According to GGA-PBEsol, Zn₇S₄Se₃ [R3m, rhombohedral] (+1.2% equibiaxial strain in (0001)) has a lattice constant a of 3.920 Å, a lattice constant c of 65.97 Å, a density of 4.669 g/cm³, a mean distance to the nearest neighbour of 2.362 Å, a shortest distance from Se to its first shell of neighbours of 2.419 Å and a longest distance from Se to its first shell of neighbours of 2.444 Å.

According to GGA-PBEsol, PtNiSi₂ [Pmn2₁, orthorhombic] (+1% strain applied along the [100] axis) has a lattice constant a of 3.532 Å, a lattice constant b of 5.317 Å, a lattice constant c of 5.739 Å, a density of 9.550 g/cm³, a mean distance to the nearest neighbour of 2.347 Å and a shortest distance from Ni to its first shell of neighbours of 2.352 Å.

At the GGA-PBEsol level, ordered InP₀.₇₅As₀.₂₅ [Amm2, orthorhombic] shows a lattice constant a of 4.196 Å, a lattice constant b of 8.390 Å, a lattice constant c of 11.85 Å, a density of 4.992 g/cm³ and a mean distance to the nearest neighbour of 2.556 Å.

According to r²SCAN, Zr₃Al₃C₅ [P6₃/mmc, hexagonal] (-1% equibiaxial strain in (0001)) has a lattice constant a of 3.315 Å, a lattice constant c of 27.77 Å, a density of 5.211 g/cm³, a mean distance to the nearest neighbour of 2.133 Å, a shortest distance from Zr to its first shell of neighbours of 2.292 Å and a longest distance from Zr to its first shell of neighbours of 2.480 Å. When unstrained Zr3Al3C5 (P63/mmc) is measured, a = 3.347, c = 27.642 Å (powder, X-ray diffraction) and the density is 5.02 g/cm³ (ceramic).

According to r²SCAN, Zr₂InC MAX phase (-1% equibiaxial strain in (0001)) has a lattice constant a of 3.328 Å, a lattice constant c of 15.12 Å, a density of 7.079 g/cm³, a mean distance to the nearest neighbour of 2.513 Å, a shortest distance from In to its first shell of neighbours of 3.182 Å and a longest distance from In to its first shell of neighbours of 3.328 Å. When unstrained Zr2InC (MAX phase, P63/mmc) is measured, a = 3.34, c = 14.91 Å. When unstrained Zr2InC (P63/mmc) is measured, the density is 7.1 g/cm³.

At the PBE+D3(BJ) level, WSSe [P-3m1, trigonal] (+2% strain applied along the [11-20] axis) shows a lattice constant a of 3.223 Å, a lattice constant c of 12.43 Å, a density of 8.655 g/cm³, a mean distance to the nearest neighbour of 2.447 Å, a shortest distance from W to its first shell of neighbours of 2.408 Å and a longest distance from W to its first shell of neighbours of 2.541 Å.

According to GGA-PBE, Nb₂TiC₃ [Immm, orthorhombic] has a lattice constant a of 3.137 Å, a lattice constant b of 4.432 Å, a lattice constant c of 9.405 Å, a density of 6.851 g/cm³ and a mean distance to the nearest neighbour of 2.201 Å.

According to LDA, Hf₂IrAgSn₂ [R3m, rhombohedral] (+1.6% strain applied along the [1-100] axis) has a lattice constant a of 4.501 Å, a lattice constant c of 21.66 Å, a density of 11.85 g/cm³, a mean distance to the nearest neighbour of 2.673 Å, a shortest distance from Sn to its first shell of neighbours of 2.697 Å and a longest distance from Sn to its first shell of neighbours of 3.161 Å.

According to rev-vdW-DF2, SnO (tin monoxide) [Pmn2₁, orthorhombic] has a lattice constant a of 3.365 Å, a lattice constant b of 5.862 Å, a lattice constant c of 3.860 Å, a density of 5.874 g/cm³, a mean distance to the nearest neighbour of 2.149 Å and a shortest distance from Sn to another atom of 2.149 Å. Measurements on SnO (tetragonal, PbO (red) type, P4/nmm) find a density of 6.25 g/cm³.

According to r²SCAN, rock-salt AgBr [Fm-3m] (at 1 GPa) has a lattice constant a of 5.743 Å, a density of 6.583 g/cm³, a mean distance to the nearest neighbour of 2.872 Å, a shortest distance from Ag to its first shell of neighbours of 2.872 Å, a longest distance from Ag to its first shell of neighbours of 2.872 Å and a change in volume of -2.059 %. When AgBr (Fm-3m) at ambient pressure is measured, the density is 6.5 g/cm³ (298 K). When AgBr (fcc, Fm-3m) at ambient pressure is measured, a = 5.77 Å.

According to GGA-PBEsol, delafossite copper indium oxide [R-3m, rhombohedral] has a lattice constant a of 3.310 Å, a lattice constant c of 17.31 Å, a density of 6.380 g/cm³, a mean distance to the nearest neighbour of 1.915 Å, a shortest distance from In to its first shell of neighbours of 2.186 Å and a longest distance from In to its first shell of neighbours of 2.186 Å. Experiment gives it a = 3.29, c = 17.39 Å (3-layer polytype, powder).

According to GGA-PBE, MgCd3S4 [Amm2] has a lattice constant a of 4.155 Å, a lattice constant b of 8.302 Å, a lattice constant c of 11.73 Å, a density of 4.021 g/cm³ and a mean distance to the nearest neighbour of 2.518 Å.